Simulation summary

## TmAuAl [Pnma]
r²SCAN results
heat of formation: -0.89 eV atom⁻¹

## C7H11N3O2S [P-1, No. 2]
r²SCAN+rVV10 results
C24: -1.4 GPa
C25: -1.2 GPa
C26: 1.2 GPa
C34: 4.0 GPa
C35: -8.6 GPa
C36: -0.5 GPa

## C5H12ClNO2 [P21]
r²SCAN+rVV10 results
electron effective mass: 6.00 m_e

## Mo2Be3B2 [C2/m, No. 12]
r²SCAN results
density of states at the Fermi level: 0.25 per eV per atom

## RbGeClF2 [P21/m, No. 11]
r²SCAN+rVV10 results
occupation n_4p per Rb atom: 6.0
centroid of the occupied Rb 4p PDOS (E_VBM = 0): -9.25 eV
occupation n_4s per Ge atom: 1.6
centroid of the occupied Ge 4s PDOS (E_VBM = 0): -4.69 eV
occupation n_4p per Ge atom: 1.2
centroid of the occupied Ge 4p PDOS (E_VBM = 0): -3.31 eV

## Ca2TmTaO6 [P21/c]
r²SCAN results
electron effective mass along the b axis: 1.0 m_e
electron mass 13° off the ab-plane normal: 1.1 m_e
m_e* at 13° from a: 1.3 m_e

## CaPbMnSe3 [Cmcm, No. 63]
r²SCAN+rVV10 results
manganese electric field gradient (V_zz): -1.41 ×10²¹ V/m²
electric field gradient asymmetry η at the manganese nucleus: 0.89
Mn quadrupolar coupling magnitude: 11.2 MHz
highest nuclear quadrupole resonance frequency of manganese: 3.02 MHz

## La2Ni7 [R-3m]
r²SCAN results
net magnetic moment μ: 0.15 μB/atom
experiment: La2Ni7 (P63/mmc): saturation moment per atom = 0.06778 μB (polycrystal, in a saturating field, 5 K, magnetisation to 9 T)

## Mg2InSb2 [P-3m1]
r²SCAN+rVV10 results
average volume per atom: 27.6 Å^3/atom

## Ba3Sr5Mo8O24 [P222, No. 16]
r²SCAN+U results
electron effective mass: 1.30 m_e

## Cs2CuCrSe4 [Fddd]
r²SCAN+rVV10 results
selenium electric field gradient (V_zz): -9.55 ×10²¹ V/m²
electric field gradient asymmetry η at the selenium nucleus: 0.29

## Zr2TiIn3 [Cmmm]
r²SCAN results
heat of formation: -0.39 eV atom⁻¹

## CdZnS2 [Pmc21]
r²SCAN results
shortest Zn–S distance: 2.33 Å
shortest Cd–S distance: 2.53 Å

## Na3LaNd2Se6 [C2/m, No. 12]
r²SCAN+rVV10 results
electron effective mass: 0.53 m_e

## MnSO4 [Cmcm, No. 63]
r²SCAN+U results
S quadrupolar coupling magnitude: 1.47 MHz
highest nuclear quadrupole resonance frequency of sulfur: 0.812 MHz

## C15H20O3 [Cc, No. 9]
r²SCAN+rVV10 results
average volume per atom: 8.0 Å^3/atom

## CoPt3 [R-3m, No. 166]
r²SCAN results
absorptive part of the interband relative permittivity at 0.5 eV: 106
absorptive part of the interband relative permittivity at 0.75 eV: 62
absorptive part of the interband relative permittivity at 1 eV: 49
absorptive part of the interband relative permittivity at 1.25 eV: 36
absorptive part of the interband relative permittivity at 1.5 eV: 34
absorptive part of the interband relative permittivity at 2 eV: 20

## Li6MgBr2Cl6 [Fm-3m]
r²SCAN results
electron density-of-states effective mass: 0.42 m_e
effective density of states in the conduction band at 300 K: 6.9e+18 cm⁻³
energy distance from the lowest conduction band to the next: 0.68 eV
hole effective mass m_p*: 2.5 m_e
DOS effective mass m*_DOS (holes): 14 m_e
300 K effective density of valence-band states N_V: 1.3e+21 cm⁻³

## YVSeS3 [P-1, No. 2]
r²SCAN+rVV10 shifted to the HSE06 gap results
n (λ = 589 nm, E at 40° to c): 2.84
refractive index at 589 nm for light polarized at 32° to b: 3.07
principal refractive index at 589 nm (19° from a): 3.51

## ThWB4 [Cmmm, No. 65]
r²SCAN results
real permittivity ε′ at 633 nm: 9.0
Im(ε) at 633 nm: 16

## Ag2CdSiTe3S [Cm, No. 8]
GW (G0W0@r²SCAN) results
calculated minimum direct band gap: 1.41 eV
spectral weight of the quasiparticle peak at the VBM: 0.77
spectral weight of the quasiparticle peak at the CBM: 0.79
calculated E_g (with SOC): 1.29 eV
calculated minimum vertical band gap in the presence of SOC: 1.32 eV

## TaVO4 [Cmmm]
r²SCAN+U results
bulk modulus B: 227 GPa

## BaPdBi [P-6m2, No. 187]
r²SCAN+rVV10 results
⟨q_Bader⟩(Ba): 1.31 e
⟨q_Bader⟩(Pd): -0.73 e
⟨q_Bader⟩(Bi): -0.57 e

## LaNpF6 [Imm2, No. 44]
r²SCAN results
average volume per atom: 13.5 Å^3/atom